First-principles data

BaTeF8 (I-4)
functional: r2SCAN meta-GGA
theoretical band gap: 3.81 eV

potassium metaarsenate (KAsO$_3$) (#19)
functional: DD-r²SCANH with spin-orbit coupling
theoretical band gap: 8.05 eV

FeGa$_3$O$_6$ (#8)
functional: HSE06 hybrid DFT
theoretical band gap: 3.73 eV
expt.: Ga1.5Fe0.5O3 (alloy, C2/m): band gap 2.78 eV (film, doped, optical transmission)

Cs2TlGaF6 (Fm-3m)
functional: HSE06 hybrid DFT
theoretical band gap: 6.16 eV

Li5GeN3 (Imm2)
functional: HSE06 hybrid DFT
theoretical band gap: 3.06 eV

Tl$_3$SnF$_5$ (#63)
functional: HSE06 hybrid DFT
theoretical band gap: 3.52 eV

NiMn$_2$FeSe$_4$ (#82)
functional: r2SCAN meta-GGA
theoretical band gap: 0.00 eV

IrPS (#198), start: r²SCAN
functional: GW (G0W0 from r²SCAN)
theoretical band gap: 2.48 eV

LuInGa$_2$O$_6$ (#164)
functional: HSE06 hybrid DFT
theoretical band gap: 3.60 eV

CsPS$_3$ (#20)
functional: HSE06 hybrid DFT
theoretical band gap: 3.74 eV

scandium oxychloride (ScOCl) (#59)
functional: r²SCAN+rVV10
theoretical band gap: 4.78 eV

SrAgSF (#129)
functional: HSEsol
theoretical band gap: 2.27 eV